Task: estimate the r2SCAN meta-GGA result for Ag1 Hg2 S2 Sc1 Se2 in P1, no. 1.
Answer: V/N 26.7 Å³ per atom

Q: What does MACE-MPA-0 (machine-learned potential) give for Ca1 O3 Zn2 in I4̄m2, no. 119?
A: The V/N is 14.1 Å³ per atom.

Q: What does MACE-MPA-0 (machine-learned potential) give for Ge2 Ni1 Si2 Zr3 in Pmm2, no. 25?
A: The V/N is 17.3 Å³ per atom.

Q: What does PET-OMat-S (machine-learned potential) give for In5 Ni1 in I4/mcm, no. 140?
A: The V/N is 23.0 Å³ per atom.

Q: What does GAM give for In5 Sn2 in C2/m, no. 12?
A: The V/N is 27.5 Å³ per atom.

Task: estimate the r2SCAN meta-GGA result for NbCo2NiSi5 in P3m1 (+0.5% uniaxial strain along [1-100]).
Answer: V/N 13.5 Å³ per atom

Q: What does DFT (PBEsol) give for Cd1 F6 Hf1 in R3̄, no. 148?
A: The V/N is 18.5 Å³ per atom.

Q: What does r2SCAN meta-GGA give for Hg3 S2 Se2 Zn1 in Cmm2, no. 35 (-2% uniaxial strain along [100])?
A: The V/N is 25.8 Å³ per atom.

Task: estimate the r2SCAN meta-GGA result for silver gallium sulfide (AgGaS₂) in P3m1, no. 156 (+1.5% uniaxial strain along [11-20]).
Answer: V/N 19.0 Å³ per atom
As measured, unstrained AgGaS2 (I-42d) has a volume of 21.30 Å³/atom (diffraction).

Q: What does r2SCAN meta-GGA give for Zn6S2Se3Te in Pm?
A: The V/N is 22.5 Å³ per atom.

Q: What does r2SCAN meta-GGA give for Ga1 In1 Te3 in P6₁, no. 169?
A: The V/N is 34.5 Å³ per atom.

Q: What does DFT (PBEsol) give for ZrNi2Cu in I4/mmm?
A: The V/N is 13.1 Å³ per atom.